Q: What does DFT (r2SCAN) give for InSbSe2 [P4/mmm]?
A: The E_form is -0.29 eV/atom.

Task: estimate the rev-vdW-DF2 result for VW3Se8 [Imm2].
Answer: atomic volume 20.4 Å3/atom

Q: What does GLLB-SC give for monoclinic TaBiBa2O6 ((010) biaxial strain, ε = +1.5%)?
A: The computed energy band gap is 4.31 eV.
As measured, TaBiBa2O6 (R-3) has a band gap of 3.2 eV (film, 40 nm, optical absorption).

Q: What does r2SCAN+rVV10 give for Nb2FePb3O9 [P-3m1] (remark: doubtful: it includes the strain energy of another functional's geometry)?
A: The E_form is -2.12 eV/atom.

Q: What does DFT-PBEsol give for RhNi3Ag4 [R3m]?
A: The N(E) within ~0.2 eV of EF is 1.133 states/eV per atom, the spin polarisation of the electronic states near the Fermi level is -48.20 % and the maximum local spin moment is 0.614 μB.

Q: What does hybrid DFT (HSE06) give for In2Ni3Pd2 [C2/m] (+1.5% [100]/[010] shear strain)?
A: The N(E) within ~0.2 eV of EF is 0.390 states/eV per atom, the energy difference ΔE with respect to the unstrained lattice is 0.584 meV/atom and the shear stress σs is 0.890 GPa.

Q: What does DFT (LDA) give for ZrKS2 [R-3m]?
A: The E_form is -1.85 eV/atom.

Q: What does DFT-PBEsol give for Y3Li2SrS6 [C2/m]?
A: The Debye temperature from elastic constants is 378.8 K.

Task: estimate the hybrid DFT (HSE06) result for ordered Zn0.5Hg0.5S0.25Se0.75 [P-42_1m].
Answer: density ρ 6.573 g/cm³, nearest-neighbor distance averaged over all atoms 2.488 angstrom, lattice constant a 5.841 angstrom, c-axis length 11.86 angstrom and mean bond length between the Hg site and its 4 nearest neighbours 2.631 angstrom

Task: estimate the rMS-RPBEl result for LuBi (lutetium bismuthide) [Pm-3m] (remark: doubtful).
Answer: Fermi velocity averaged over the Fermi surface 4.978 10⁵ m/s

Q: What does DFT-PBEsol give for YGa2B2N5 [R3m]?
A: The effective mass of electrons is 0.37 m0.

Q: What does DFT (r2SCAN) give for TiSi [Cmmm] (+1% uniaxial strain along [001])?
A: The longest Si–neighbour distance in the first coordination sphere is 2.817 angstrom and the average transverse strain is -0.343 %.

Q: What does EAM (force field) give for CuAl6 [I4/mmm] (-0.75% biaxial strain in the (001) plane)?
A: The atomic volume is 14.9 Å3/atom.

Task: estimate the DFT (r2SCAN) result for Cu2HgSnTe4 [I-42m] (+3% biaxial strain in the (100) plane).
Answer: c-axis length 12.74 angstrom, density ρ 6.420 g/cm³, nearest-neighbor distance averaged over all atoms 2.662 angstrom, minimum first-shell distance around Cu 2.600 angstrom, longest Cu–neighbour distance in the first coordination sphere 2.605 angstrom and lattice strain perpendicular to the (100) planes -3.735 %
Measurements on unstrained Cu2HgSnTe4 (tetragonal, I-42m) find c = 12.263 Å and a density of 6.66 g/cm³ (directly measured density).

Q: What does DFT-PBEsol give for La2MnCo3P4 [P-4m2] (on the lattice of La2MnIr3P4)?
A: The N(E) within ~0.2 eV of EF is 0.682 states/eV per atom, the spin polarisation of the electronic states near the Fermi level is 15.05 %, the Hill-averaged shear modulus GH is 60.60 GPa, the E_VRH is 146.9 GPa, the second-order elastic constant C11 is 172.9 GPa and the second-order elastic constant C12 is 33.79 GPa.

Task: estimate the DFT-PBEsol result for ZnLuAlTe4 [I-4].
Answer: Debye temperature from elastic constants 121.1 K